Q: What does PET-OMat-S (machine-learned potential) give for PtCoB2 (space group I-4m2)?
A: The bulk modulus K is 280 GPa.

Task: estimate the PET-OMat-S (machine-learned potential) result for AgScSe2 (space group P4/mmm).
Answer: bulk modulus K 75 GPa

Task: estimate the PET-OMAD-S (machine-learned potential) result for pyrite-type PtAs2.
Answer: bulk modulus K 143 GPa
In experiments on PtAs2 (Pa-3), the bulk modulus is 220 GPa (high-pressure equation of state).

Q: What does revPBE give for half-Heusler YPdBi (space group F-43m)?
A: The bulk modulus K is 74 GPa.

Task: estimate the MACE-MPA-0+D3(BJ) (machine-learned potential) result for hexagonal Lu2GaScO6 (space group P-6m2).
Answer: bulk modulus K 166 GPa

Task: estimate the DFT-PBE result for trigonal MgGeN2 (space group P3m1).
Answer: bulk modulus K 127 GPa

Q: What does PET-OMat-S (machine-learned potential) give for orthorhombic PtCo5Si3 (space group Amm2)?
A: The bulk modulus K is 186 GPa.

Task: estimate the MACE-MPA-0 (machine-learned potential) result for monoclinic CuSbSe2O8 (space group Pm).
Answer: bulk modulus K 28 GPa

Q: What does SevenNet-l3i5 (machine-learned potential) give for trigonal Nb2GeC (space group P3m1)?
A: The bulk modulus K is 115 GPa.

Task: estimate the DFT-r2SCAN result for tetragonal ordered Ta0.5Nb0.5C (space group P4/mmm).
Answer: bulk modulus K 326 GPa

Task: estimate the DFT-PBEsol result for trigonal CuAl3 (space group P-3m1).
Answer: bulk modulus K 96 GPa

Task: estimate the SevenNet-0 (machine-learned potential) result for hexagonal FeCo9 (space group P-6m2).
Answer: bulk modulus K 111 GPa

Q: What does MACE-MPA-0 (machine-learned potential) give for tetragonal Sr2TiMnO6 (space group P4/mmm)?
A: The bulk modulus K is 143 GPa.

Task: estimate the GFN1-xTB (tight binding) result for rhombohedral Ti3HfCN3 (space group R3m).
Answer: bulk modulus K 214 GPa

Task: estimate the DFT (LDA) result for marcasite-type FeSe2.
Answer: bulk modulus K 145 GPa
Measurements on FeSe2 (Pnnm) find a bulk modulus of 114.1 GPa (marcasite, single crystal, 298 K, third-order Birch-Murnaghan fit, K0' fixed at 4.6, single-crystal X-ray diffraction).

Q: What does CHGNet 0.3.0 (machine-learned potential) give for C (space group Fd-3m)?
A: The bulk modulus K is 319 GPa.
As measured, C (Fd-3m) has a bulk modulus of 442 GPa (diamond, isothermal).

Task: estimate the PET-OMAD-S+D3(BJ) (machine-learned potential) result for trigonal MgCdZnS3 (space group P3m1).
Answer: bulk modulus K 67 GPa

Q: What does DFT (LDA) give for tetragonal ordered Sn0.5Ge0.5S (space group P4/mmm)?
A: The bulk modulus K is 69 GPa.

Q: What does SevenNet-l3i5 (machine-learned potential) give for cubic PtCdPb (space group P-43m)?
A: The bulk modulus K is 68 GPa.

Task: estimate the DFT-r2SCAN result for Heusler TiCo2Mn (space group Fm-3m) (remark: doubtful).
Answer: bulk modulus K 165 GPa

Task: estimate the DFT-PBE result for Cu2Se (space group Fm-3m) (on the lattice of Cu2S).
Answer: bulk modulus K 154 GPa

Task: estimate the DFT-PBE result for rhombohedral Sc3YAlN5 (space group R3m).
Answer: bulk modulus K 193 GPa

Q: What does DFT-r2SCAN give for tetragonal WTeO6 (space group P4/mmm)?
A: The bulk modulus K is 236 GPa.

Q: What does MACE-MPA-0 (machine-learned potential) give for cubic ordered InP0.5As0.5 (space group F-43m)?
A: The bulk modulus K is 60 GPa.